DFT results

Pd3Bi (space group Pmma, #51), unit cell chosen so that a > b > c by DFT-r2SCAN → lattice parameter a 9.486 Å, unit cell dimension b 5.803 Å, c lattice constant 5.023 Å; vs experiment: a = 9.393, b = 5.752, c = 4.954 Å (cell quoted from ICSD entry 58839, on the paper's own axes)
gas-phase reaction BiMe3 + H2O → BiMe2(OH) + CH4 by transition-state theory on r2SCAN-D4//PBE0-D3(BJ) (remark: not checked against measurements; the barrier from the reactants' complex may be much higher) → log10 of the pseudo-first-order rate constant in s⁻¹ at 100 Pa of co-reactant and 200 °C -11.8, log10 of the pseudo-first-order rate constant in s⁻¹ at 100 Pa of co-reactant and 300 °C -9.2, log10 of the pseudo-first-order rate constant in s⁻¹ at 100 Pa of co-reactant and 400 °C -7.3
dissociation of adsorbed SiBrCH3 into adsorbed CH3 and SiBr on the Si-terminated Mo3Si(110) surface by optB88-vdW//rev-vdW-DF2 (remark: the same calculation in rev-vdW-DF2 missed its lab check) → activation energy from the adsorbed reactant 1.35 eV
aqueous cleavage of the Si-O bond of Si(OH)3-OCH3 (a cluster model of deposited SiO2) by water, +3 explicit H2O, pure H2O, associative by r2SCAN-D4/SMD//B3LYP-D4 (remark: this method missed its lab check) → reactant-complex free energy at 25 °C, referenced to the free reactants 2.4 kJ mol⁻¹, G_rel of the 1st TS (forming Si–O bond, 25 °C, zero at separated reactants) 53.7 kJ mol⁻¹, Gibbs free energy of the first intermediate (adduct) relative to the separated reactants at 25 °C 51.5 kJ mol⁻¹, Gibbs free energy change from the isolated reactants to the second transition state (involving 3 H transfers) at 25 °C 74.1 kJ mol⁻¹, ΔG of the second intermediate vs. separated reactants (adduct, 25 °C) 48.1 kJ mol⁻¹, Gibbs free energy change from the isolated reactants to transition state 3 (silicon–oxygen bond scission) at 25 °C 53.2 kJ mol⁻¹
HfO2:(Sc,Nb) in the polar Pca2₁ phase, on 3.12% and 3.12% of cation sites respectively, σ = 0, one Hf30ScNbO64 SQS supercell, coherent polarization reversal with polar/spacer layer exchange by DFT (LDA) (remark: not checked against measurements; another path to the same state is lower) → ΔE_sw (switching barrier) 128.8 meV per formula unit
partially F-substituted Si(110):H (one H per top Si atom, 2.4 H nm⁻² exchanged for F), reaction H(surface) + 1/2 F2(g) → F(surface) + 1/2 H2(g), lateral cell area of 1.25 nm² by r2SCAN+rVV10 (remark: this method missed its lab check on metals) → mean ΔE_rxn from zero up to this coverage -3.84 eV
amorphous Si3N4 with 4.3 NH2 and 4.3 NH per nm², carrying the product of RuO4 → RuO4* (with new covalent bonds), reaction RuO2(μ-O)2* + H2 → RuHO(OH)(μ-O)2*, 1.16 nm² cell, gas at 10 Pa by transition-state theory on rev-vdW-DF2//r2SCAN+rVV10 (remark: not checked against measurements; a spin crossing wasn't calculated; its edge-sharing tetrahedra may be unusually reactive; its electronic state is in doubt; one patch of a glass that a learned potential made; the precursor's own reaction is doubtful; the product can fall back, so it assumes a further step that takes 1 s; the slab has a lower form; with estimated vibrations) → log10 of the site-normalised net rate (s⁻¹) at 150 °C, parallel reactions not considered -10.1, log10 of the site-normalised net rate (s⁻¹) at 250 °C, parallel reactions not considered -10.2, log10 of the site-normalised net rate (s⁻¹) at 350 °C, parallel reactions not considered -10.3, log10 of the site-normalised net rate (s⁻¹) at 450 °C, parallel reactions not considered -10.4
the reaction Rh(CH3C(O)CHC(CH2)O)(CO)2* → Rh(CO)2* + CH3C(O)CHC(CH2)O* on Rh(111) by rev-vdW-DF2 (remark: this method puts whole depositions too far uphill) → ΔE_rxn (species adsorbed separately) 0.36 eV
MoC (space group P-6m2, #187), H_i migration, slowest axis, which lies in the (001) plane, without tunneling correction by r2SCAN + harmonic transition-state theory (remark: not checked against measurements; the barrier along one axis is at rougher settings; one hop wasn't confirmed by a DFT saddle, so a barrier may be higher) → log₁₀ D (D in m²/s) at 100 °C -22.1, log₁₀ D (D in m²/s) at 400 °C -14.9, log₁₀ D (D in m²/s) at 800 °C -11.5, diffusion E_a (local Arrhenius slope, 400 °C) 1.20 eV, log10 of the diffusion pre-exponential factor D_0 (m²/s) at 400 °C -5.8
the gas-phase reaction Ge(NEtMe)4 + NH3 → Ge(NH2)(NEtMe)3 + HNEtMe by ωB97M-V//PBE0-D3(BJ) (remark: not checked against measurements) → enthalpy of reaction at 298 K 10.9 kJ mol⁻¹, Gibbs free energy of reaction at 298 K and 1 bar -6 kJ mol⁻¹, Gibbs free energy of reaction at 500 K and 1 bar -19 kJ mol⁻¹, Gibbs free energy of reaction at 700 K and 1 bar -31 kJ mol⁻¹
the gas-phase reaction SiI2(CH3)2 → SiI(CH3)2 + I by PBE0-D3(BJ) → enthalpy of reaction at 298 K 310.9 kJ mol⁻¹, ΔS_rxn (298 K, 1 bar) 145 J/(mol K)
wurtzite-type AlN with scandium on 33.3% of the cation sites, segregated to every second (0001) plane, stress-free Al32Sc16N48 supercell, lowest-barrier unconstrained polarization reversal pathway found in 48 f.u. by DFT (LDA) (remark: not checked against measurements) → ΔE_sw (switching barrier) 74.1 meV per formula unit
the reaction 3 Ir(CH2CHCH2)3(g) + 10 SiH3Cl(g) → Ir3Si5(s) + 9 CH3CHCH2(g) + 5 SiCl2(g) + 21/2 H2(g) by ωB97M-V with measured sublimation enthalpies and rev-vdW-DF2's formation energy of the solid (remark: this method missed its lab check) → heat of reaction at 298 K (ΔH) -4.92 eV
O(ads) on the (Al,Sc)-terminated (111) face of Al3Sc, weakest-bound O at 4.6 atoms/nm² (4/cell), most stable site, others still adsorbed by rev-vdW-DF2 → O vib. freq. (fixed host, min. of 3 modes) 389 cm-1, O vib. freq. (fixed host, 2nd highest of 3 modes) 426 cm-1, ν_max(O) (highest of 3 modes, fixed host) 476 cm-1
the gas-phase dissociative ionization e⁻ + In(NMe3) → In⁺ + NMe3 + 2 e⁻ by PBE0-D3(BJ)//ωB97X-D3(BJ) (remark: not checked against measurements) → thermochemical threshold E_th(0 K) 6.24 eV
the reaction SiHCl3* → SiHCl2* + Cl* on W(110) by rev-vdW-DF2 (remark: not checked against measurements) → ΔE_rxn (species adsorbed separately) -2.84 eV
a parallel bilayer of WSe2 in AbA BcB stacking, under a vertical pressure of 4 GPa, sites lettered from the bottom, anions in capitals by r2SCAN+rVV10 (remark: not checked against measurements) → 2D electron density lost by the bottom layer to the top layer 3.25 ×10¹² cm⁻²
Hf0.5Zr0.5O2:Pb (Pca2₁, 9.38% cation-site substitution, 4.69% of O sites vacant for charge balance), fully relaxed, single Zr15Hf14Pb3O61 SQS by HSE06 on r2SCAN+rVV10 geometries (remark: not checked against measurements) → computed E_g (counting any defect levels) 4.03 eV
wurtzite AlN with Lu on 25% of the cation sites, stress-free, one quasi-random Al36Lu12N48 cell by DFT-r2SCAN (remark: the same calculation in r2SCAN+rVV10 missed its lab check) → high-frequency relative permittivity ε_∞ perpendicular to c 4.81, ε_zz^∞ (z ∥ c) 4.98
gaseous AlF, p = 10 Pa, p(N2) = 100 Pa by unimolecular rate theory on CCSD(T)//PBE0-D3(BJ) (remark: the same calculation in ωB97M-V missed its lab check on main-group rates) → log₁₀ k_uni,tot (s⁻¹), upper bound for one-step decomposition at T = 100 °C -86.1, log₁₀ k_uni,tot (s⁻¹), upper bound for one-step decomposition at T = 200 °C -66.5, log₁₀ k_uni,tot (s⁻¹), upper bound for one-step decomposition at T = 300 °C -53.7, log₁₀ k_uni,tot (s⁻¹), upper bound for one-step decomposition at T = 400 °C -44.7
B3 AlP, substitutional Si impurity at the P site, q = -1, no scattering by free electrons or holes by PBEsol (partly with r2SCAN force constants) + T-matrix and Boltzmann transport (remark: the same calculation in r2SCAN missed its lab check on dopants that give free carriers; the defect's scattering is probably a little low; the change in the bonds probably reaches beyond the atoms calculated) → lattice thermal conductivity κ_L (300 K, 1e17 defects/cm³) 82.6 W m⁻¹ K⁻¹, phonon thermal conductivity at 300 K and a defect density of 1 × 10¹⁸ cm⁻³ 82.5 W m⁻¹ K⁻¹, lattice heat conductivity for 1 × 10¹⁹ defects per cubic centimeter at 300 K 81.3 W m⁻¹ K⁻¹, lattice thermal conductivity κ_L (300 K, 1e20 defects/cm³) 72.2 W m⁻¹ K⁻¹, lattice thermal conductivity (LTC) with 1 × 10^21 defects/cm^3 at T = 300 K 45.3 W m⁻¹ K⁻¹
a-InGaZnO4 obtained at a quenching rate of 270 K ps⁻¹, O atom (bonded to 2 Ga and 1 Zn at 1.82 to 2.12 Å), sample 7, generated by quenching, no defect introduced by LAK on r2SCAN geometries (remark: such values missed their lab check; a learned potential made the glass) → ¹⁷O QCC (C_Q) 4.78 MHz
RuAl (space group Pm-3m, #221), unsupported (110) film with a thickness of 1.48 nm, made, 7 monolayers by PBEsol on rescaled r2SCAN geometries (remark: functionals differ widely on its moments) → maximum atomic magnetic moment 0.00 μB
intact Hf–O bond near the amorphous HfO2/amorphous InGa3Zn2O8 interface, 3.0 Å into the amorphous HfO2 from interface 1, total charge 0, reaction: Hf-O + H2 → Hf-H + H-O by HISS (remark: one path at one site in one model; the reactants have a lower arrangement; not checked against measurements) → energy change from the isolated neutral site and gaseous H2 to the initial state 1.27 eV
Rh2Al9 (space group P21/c, #14) by r2SCAN+rVV10//rev-vdW-DF2 (remark: not checked against measurements) → Δ_fG at T = 200 °C within the harmonic approximation -0.495 eV/atom, Δ_fG at T = 300 °C within the harmonic approximation -0.493 eV/atom, Δ_fG at T = 400 °C within the harmonic approximation -0.491 eV/atom
amorphous In-Ga-Zn-O (In:Ga:Zn = 2:1:2), In atom (bonded to 5 O; 3.85 Å from the defect) at an O vacancy (charge +2; the missing O was bonded to 2 In, 1 Ga and 1 Zn; nearest metals Zn at 1.9 Å, Ga at 2.0 Å, In at 2.4 Å, In at 2.6 Å and Ga at 3.3 Å) by HSE06 on r2SCAN geometries (remark: such values missed their lab check, which had only other elements; a learned potential made the glass; the sign means little, as η is near 1) → ¹¹⁵In quadrupolar coupling constant C_Q -155 MHz
hydroxylated (-111) face of monoclinic-phase HfO2 with singly coordinated OH at 2.3 nm⁻² and bridging OH at 2.3 nm⁻², band of the bend of OH bonded to two Hf (the lower in wavenumber of 2 such; one mode per cell) at the reacting site after the step O-H* + SiMe2(NMe2)2 → O-SiMe2(NMe2)* + HNMe2, lateral cell size 1.3 nm² by r2SCAN+rVV10 (remark: such values missed their lab check in r2SCAN+rVV10; the product may have lower forms) → ω_harm 723 cm-1, harmonic frequency with H replaced by D 531 cm-1
zincblende Si0.5Ge0.5, substitutional N impurity at the Si site, ordered alloy, 0 charge state, S = 1/2, approximately T_d symmetry by DD-PBE0 on HSE06 geometries → sum of Ge atomic spin populations 0.57 electrons, sum of N atomic spin populations 0.09 electrons, sum of Si atomic spin populations 0.35 electrons
SiFI3 on tetragonal MoSi2(112) with Si termination by detailed balance with unit sticking on r2SCAN+rVV10//rev-vdW-DF2 (remark: the same calculation in rev-vdW-DF2 missed its lab check on binding energies; an adsorbate has partly split) → desorption rate constant at 200 °C, log10(k/s⁻¹) -1.7, desorption rate constant at 300 °C, log10(k/s⁻¹) 1.4, desorption rate constant at 400 °C, log10(k/s⁻¹) 3.5
Ge(110) with H termination away from the reaction site, reaction GeH4(g) → GeH3* + H* (dissociative adsorption) at two bonded surface atoms (bare Ge and bare Ge), 1.36 nm² slab cell by HSE06-D3(BJ)//r2SCAN+rVV10 (remark: not checked against measurements) → precursor-state adsorption energy before reaction (negative = bound) -0.45 eV, overall reaction energy, from the separated reactants to the product -1.90 eV
*HCN → *CH + *N on Ru(0001) predosed with fluorine to 7.9 atoms nm⁻², simulation cell of 1.02 nm² in the surface plane by harmonic transition-state theory on r2SCAN+rVV10//rev-vdW-DF2 (remark: the same calculation in rev-vdW-DF2 missed its lab check on clean surfaces' barriers; the layer rearranges into a higher form than its reference, and a lower one may exist; the barrier may be too low, as DFT didn't follow the whole path; any barrier to entering the layer is left out) → decadic logarithm of the reactive sticking coefficient at 300 °C in the absence of blocking by the layer 0.0
gas-phase reaction Al(CH3O)(CH3)2 → AlH(CH3)2 + HCHO by CCSD(T)//PBE0-D3(BJ) (remark: the same calculation in ωB97M-V missed its lab check) → enthalpy of reaction at 298 K 224.8 kJ mol⁻¹